When CoRuZnB2 (space group Amm2) is calculated with r2SCAN+rVV10, the E_f is -0.18 eV/atom. We ran PBEsol, for the best-conducting or the mean polarisation on rhombohedral Al₂AgCa (space group R3̄m, #166) (wavelength: 350, thickness: 10) and found that its lowest plasmon energy (best-conducting or mean polarization) is 12.35 eV. We ran r2SCAN+D4 on trigonal Ge₅H₂I₂ (space group P3̄m1, #164) and found that its magnetization M is 0.00 μB/atom. When NiIrBe2 (space group Fm-3m) is calculated with r2SCAN, the magnetization M is 0.00 μB/atom. When orthorhombic NiSr₂BaO₄ (space group Immm, #71) is calculated with r2SCAN+U+rVV10, the calculated density is 5.81 g cm⁻³ and the energy relative to competing phases is 28 meV/atom. We ran HSE06 on cubic Ac₂AlYO₆ (space group Fm3̄m, #225) and found that its calculated minimum direct energy gap is 4.89 eV. We ran r2SCAN+rVV10 on LiAlH4 (space group Cmmm) and found that its dS/dΩ of the strongest Raman line within 1500–3000 cm⁻¹ is 731.9 10⁻⁹ per cm and steradian. We ran r2SCAN+rVV10 with independent particles and HSE06's gap, at long wavelengths on SiTe (space group Cmc21) and found that its long-wavelength birefringence in the independent-particle approximation is 0.202 and its n(0) (IPA) is 3.27. We ran r2SCAN+rVV10 on tetragonal SrB₂F₈ (space group I4/m, #87) and found that its B_0 is 20 GPa, its shear modulus is 13 GPa and its elastic modulus (E) is 32 GPa. When rhombohedral Lu₂O₃ (space group R3̄c, #167) is calculated with r2SCAN, the shear modulus is 76 GPa and the elastic modulus (E) is 198 GPa. Experimentally, Lu2O3 (Ia-3) has a Young's modulus of 204 GPa (powder, sonic resonance). Experimentally, Lu2O3 (Mn2O3 type, Ia-3) has a shear modulus of 69.31 GPa (polycrystal, 293 K, 96% dense, resonance). When cubic AlIrMgLi (space group F4̄3m, #216) is calculated with phonons alone in r2SCAN, at 300 K, the electronic mean free path ℓ at T = 300 K calculated with r²SCAN is 17.1 nm. We ran r2SCAN on fergusonite NbLaO₄ and found that its high-frequency dielectric constant is 4.41, its frequency of the softest optical mode at the Brillouin-zone center is 92 1/cm, its top of the phonon spectrum at Γ with the LO–TO correction applied is 827 1/cm and its mean polar phonon frequency is 119 1/cm. We ran r2SCAN+rVV10 on hexagonal Rh₃ThB₂ (space group P6/mmm, #191) and found that its V/N is 13.5 Å^3/atom. We ran r2SCAN on rhombohedral Al₃PS₆ (space group R3̄, #148) and found that its E_f is -0.82 eV/atom. We ran r2SCAN+rVV10 on rhombohedral TiCaF₆ (space group R3̄, #148) and found that its E_f is -3.94 eV/atom. We ran r2SCAN on cubic BiCa (space group Pm3̄m, #221) and found that its calculated density is 6.67 g cm⁻³, its energy relative to competing phases is 139 meV/atom, its cohesive energy (E_coh) is 2.98 eV/atom and its total DOS at the Fermi energy is 0.66 per eV per atom. We ran r2SCAN on orthorhombic TaBiO₄ (space group Pnna, #52) and found that its calculated density is 9.06 g cm⁻³, its energy relative to competing phases is -32 meV/atom and its cohesive energy (E_coh) is 6.03 eV/atom. Experiment gives TaBiO4 (phase not stated) a density of 9.149 g/cm³ (from XRD lattice parameters). When trigonal Bi₃SCl₇ (space group P3m1, #156) is calculated with r2SCAN+rVV10, the V/N is 29.9 Å^3/atom. We ran r2SCAN on tetragonal Ni₄Ba₃P₄H₂ (space group I4/mmm, #139) and found that its calculated density is 5.37 g cm⁻³, its energy relative to competing phases is 26 meV/atom, its cohesive energy (E_coh) is 4.12 eV/atom and its total DOS at the Fermi energy is 0.56 per eV per atom. When YNi2Zn3 (space group P6/mmm) (wavelength: 633, thickness: 10) is calculated with PBEsol, the spectrally averaged (700–1350 nm) volume-normalised absorption of a small nanosphere in water is 5.3 μm² per μm³ and the imaginary part of the interband dielectric function averaged over 800–2500 nm is 27.1. We ran r2SCAN+rVV10 on cubic PdAsSe (space group P2₁3, #198) and found that its calculated density is 7.56 g cm⁻³, its energy relative to competing phases is -55 meV/atom, its cohesive energy (E_coh) is 3.80 eV/atom and its total DOS at the Fermi energy is 0.51 per eV per atom. As measured, PdAsSe (kalungaite, Pa-3) has a density of 7.59 g/cm³ (calculated from X-ray cell, natural mineral). We ran linear response in r2SCAN on tetragonal CuZr₂ (space group I4/mcm, #140) and found that its EPC constant λ calculated with r2SCAN is 1.48. We ran r2SCAN+D4 on GaNH2 (space group P3m1) and found that its V/N is 10.5 Å^3/atom. When L12 Pt₃Mg is calculated with PBEsol, the ω_ln is 13.2 meV, the defect-free London length λ_L is 36 nm, the intrinsic coherence length ξ_0 is 893 nm and the electron–phonon coupling constant times mean square phonon energy is 94 meV².